{"compound": "Tl2SnPbTe3", "space_group": "Cm, #8", "method": "DFT-r2SCAN", "remark": "without LO-TO splitting", "top optical phonon [cm-1]": 143}
{"compound": "Rb2K3NaO2Te", "space_group": "Pmm2, #25", "method": "SCAN+rVV10", "remark": "doubtful: the cell isn't fully relaxed", "theoretical band gap [eV]": 0.74}
{"compound": "1T-PdSe2", "space_group": "P-3m1, #164", "system": "under an applied pressure of 20 GPa", "method": "DFT-HSE06", "remark": "without LO-TO splitting", "top optical phonon [cm-1]": 275, "experiment": "PdSe2 (orthorhombic puckered pentagonal layered, Pbca) at ambient pressure: highest zone-centre phonon = 271.5 cm⁻¹ (300 K, Raman)"}
{"compound": "RuAgBi2O6", "space_group": "R3, #146", "method": "DFT-HSE06", "net moment [μB/atom]": 0.30}
{"compound": "In2Al5Sb4As3", "space_group": "R3m, #160", "method": "DFT-HSE06", "volume [Å³/atom]": 28.1}
{"compound": "AlBN2", "space_group": "R3m, #160", "system": "+1.6% axial strain along [0001] at fixed cross-section", "method": "DFT-HSE06", "theoretical band gap [eV]": 4.42}
{"compound": "InGa5PSb5", "space_group": "P3m1", "method": "DFT-r2SCAN", "remark": "without LO-TO splitting", "top optical phonon [cm-1]": 338}
{"compound": "VMo4", "space_group": "R-3m, #166", "method": "DFT-PBEsol", "density of states within about 0.2 eV of the Fermi level [states/eV per atom]": 0.535, "shear modulus (Hill average) [GPa]": 117.5, "Young's modulus (Hill average) [GPa]": 307.2, "elastic constant C11 [GPa]": 413.7, "elastic constant C12 [GPa]": 183.3, "elastic constant C13 [GPa]": 201.6}
{"compound": "InAlPAs", "space_group": "R3m, #160", "system": "+0.5% isotropic strain within the (0001) plane", "method": "DFT-r2SCAN", "lowest optical phonon at the zone centre (negative if imaginary) [cm⁻¹]": 65.57, "mean lattice thermal conductivity at 300 K [W/(m K)]": 36.92, "lattice thermal conductivity across the c axis at 300 K [W/(m K)]": 39.36, "lattice thermal conductivity along the c axis at 300 K [W/(m K)]": 32.05, "mean lattice thermal conductivity at 300 K with a single isotope of each element [W/(m K)]": 37.02}
{"compound": "CaMgIn2", "space_group": "Fm-3m, #225", "method": "SevenNet-l3i5 (machine-learned potential)", "energy of formation [eV/atom]": -0.32}
{"compound": "In2Al3As5", "space_group": "R-3m, #166", "method": "DFT-r2SCAN", "energy of formation [eV/atom]": -0.21}
{"compound": "In4N2PBi", "space_group": "P3m1, #156", "method": "DFT-HSE06", "volume [Å³/atom]": 22.2}
{"compound": "Zr5Co", "space_group": "P4/mmm, #123", "method": "WC", "volume [Å³/atom]": 20.0}
{"compound": "Si2Se3O", "space_group": "C2", "method": "PET-MAD-S 1.6 (machine-learned potential)", "shear modulus (Hill average) [GPa]": 22.76, "Young's modulus (Hill average) [GPa]": 54.30, "highest zone-centre vibration of the computed cell [cm⁻¹]": 922.9, "Poisson's ratio (Hill average)": 0.193, "longitudinal speed of sound in a polycrystal [km/s]": 4.089, "transverse speed of sound in a polycrystal [km/s]": 2.523}
{"compound": "ZrInSb2", "space_group": "Amm2, #38", "method": "DFT-PBEsol", "lowest optical phonon at the zone centre (negative if imaginary) [cm⁻¹]": 62.70, "electron-phonon coupling constant λ": 0.385, "electrons' mean free path at 300 K [nm]": 11.46}
{"compound": "Zr3FeRh2", "space_group": "P4/mmm, #123", "method": "vdW-DF2", "net moment [μB/atom]": 0.13}
{"compound": "ZrPtRuZn", "space_group": "F-43m, #216", "method": "MS-B86bl", "theoretical band gap [eV]": 0.00}
{"compound": "Lu3Cu2AgO6", "space_group": "C2/m, #12", "method": "DFT-r2SCAN", "highest zone-centre vibration of the computed cell [cm⁻¹]": 664.6, "energy of mixing from LuCuO2 and LuAgO2 in the R-3m structure [meV/atom]": 15.10}
{"compound": "CuIr3", "space_group": "Cmmm", "method": "SevenNet-l3i5 (machine-learned potential)", "bulk modulus [GPa]": 289}
{"compound": "Rh4GaAl3", "space_group": "P4/mmm, #123", "method": "DFT-PBEsol", "energy of formation [eV/atom]": -1.00}
{"compound": "Ga4Al2Sb3As3", "space_group": "P-4m2, #115", "method": "DFT-HSE06", "remark": "doubtful: it includes the strain energy of another functional's geometry", "energy of formation [eV/atom]": -0.36}
{"compound": "In2Sb", "space_group": "P63/mmc", "method": "DFT-r2SCAN", "remark": "without LO-TO splitting", "top optical phonon [cm-1]": 110}
{"compound": "Ni3N", "space_group": "P6322, #182", "system": "+1.2% isotropic strain within the (10-10) plane", "method": "PBEsol+DMFT", "largest lasting moment of a d shell in the paramagnet [μB]": 0.103, "largest instantaneous moment of a d shell [μB]": 1.074, "mass enhancement of the quasiparticles": 1.553}
{"compound": "WVGe2Si2", "space_group": "Amm2, #38", "method": "PET-OMat-S (machine-learned potential)", "energy of formation [eV/atom]": -0.17}
{"compound": "RbZnAuS2", "space_group": "Cmme, #67", "method": "DFT-r2SCAN", "remark": "doubtful", "mean electron mass [m_e]": 0.59}
{"compound": "Zr3AgZn2", "space_group": "P4/mmm, #123", "method": "PET-MAD-S 1.6 (machine-learned potential)", "energy of formation [eV/atom]": -0.21}
{"compound": "Hf2In2N", "space_group": "R-3m, #166", "method": "TM", "density of states within about 0.2 eV of the Fermi level [states/eV per atom]": 0.373}
{"compound": "CdYAsSe", "space_group": "R3m, #160", "method": "vdW-DF-cx", "hole mass (harmonic mean over directions) [m_e]": 1.416, "shear modulus (Hill average) [GPa]": 6.78, "Young's modulus (Hill average) [GPa]": 19.41, "elastic constant C11 [GPa]": 57.19, "elastic constant C12 [GPa]": 39.76}
{"compound": "MgCN2", "space_group": "R-3m, #166", "system": "-1% isotropic strain within the (0001) plane", "method": "G0W0+BSE", "binding energy of the lowest direct exciton [eV]": 1.596, "refractive index at 589 nm with excitons": 1.833}
{"compound": "In2Te", "space_group": "R-3m", "method": "DFT-r2SCAN", "density [g/cm³]": 6.328, "mean distance to the nearest neighbour [Å]": 3.111, "lattice constant a [Å]": 4.319, "lattice constant c [Å]": 34.81, "mean distance from the Te site to its 6 nearest neighbours [Å]": 3.128, "experiment": "In2Te (phase not stated): density = 6.47 g/cm³"}
{"compound": "Cd2SnSeS3", "space_group": "Cm, #8", "method": "DFT-r2SCAN", "volume [Å³/atom]": 27.6}
{"compound": "Cd3Zn2Se2Te3", "space_group": "Imm2, #44", "system": "+2% (010) biaxial strain, out-of-plane dimension fixed", "method": "DFT-PBEsol", "remark": "without LO-TO splitting", "top optical phonon [cm-1]": 188}